tetragonal TiTaNb$_2$N$_4$ (110) (P4mm, No. 99), 8.6 Å thick | DFT (PBEsol) | surface energy 1.38 J/m2
tetragonal MoCo$_3$Al$_2$ (110) (P4/mmm, No. 123), 5.8 Å thick | hybrid DFT (HSE06) | theoretical band gap 0.00 eV
hexagonal YRhZn (10-10) (P-62m, No. 189), 12.2 Å thick | DFT (PBEsol) | work function 3.17 eV
monoclinic NbCuTe$_2$ (010) (P2$_1$/m, No. 11), 3.8 Å thick | r2SCAN+SOC | electron affinity 4.43 eV
CeFe2P2 (I4/mmm), (100) surface, 5.7 Å film | DFT (r2SCAN) | surface energy 2.16 J/m2
tetragonal YTiNbIr$_2$ (I-4m2, No. 119), $\mathrm{Au_{Ir}}$ center, on 1 of 10 sublattice sites | hybrid DFT (HSE06) (remark: doubtful: it includes the strain energy of another functional's geometry) | substitution energy 1.66 eV
HgMg2SeSTe (Cm) | r2SCAN+D3(BJ) | electron effective mass 0.13 m_e
rock-salt CaO (Fm-3m) | TM | volume 13.9 Å³/atom [measured: volume 13.95 Å³/atom (298 K, diffraction)]
Pb3SnS4 (Amm2), neutral S-on-Pb antisite (site 1 of 2), 24-atom cell | PBE0 | net spin moment of the cell 2 μB | largest spin moment on one atom 0.678 μB
rhombohedral LiAuH$_2$ (11-20) (R-3m, No. 166), 7.8 Å thick | DFT (PBEsol) | surface energy 0.44 J/m2
Y3Sc3RhSi2 (P-62m) | DFT (r2SCAN) | volume 22.6 Å³/atom
monoclinic TiSn$_2$Pt$_2$Se$_{10}$ (C2/m, No. 12), nanosheet, 2-layer | r2SCAN+D3(BJ) | ionization potential 5.83 eV
YCuS2 (P21/c), neutral H interstitial, 32-atom cell, from the pure elements | mBEEF (remark: doubtful: it includes the strain energy of another functional's geometry) | formation energy 1.42 eV
tetragonal YTe$_2$ (P4/nmm, No. 129) | PET-OMAD-S (machine-learned potential) | formation energy -1.23 eV/atom
cubic Mn$_3$Sn (Fm-3m, No. 225) | DFT (r2SCAN) (remark: not the ground state) | theoretical band gap 0.00 eV [measured: Mn3Sn (P63/mmc): band gap 0 eV (a metal, no gap)]
rhombohedral Ba$_3$W$_2$O$_9$ (R-3c, No. 167), $\mathrm{Gd_{Ba}}$ center, on 1 of 6 sublattice sites | DFT (PBEsol) | lattice constant a 10.02 Å | lattice constant c 13.71 Å | mean distance from the doped site to its 12 nearest neighbours 2.815 Å | change in volume per atom -2.126 %